Calculated properties

Formula; Symmetry; Method; Mean atomic volume [Å³ per atom]; experiment
hexagonal ZnS; -; DFT-PBEsol; 19.2; volume = 19.81 Å³/atom (diffraction)
Lu5Ge3; P6_3/mcm; DFT (LDA); 21.4; -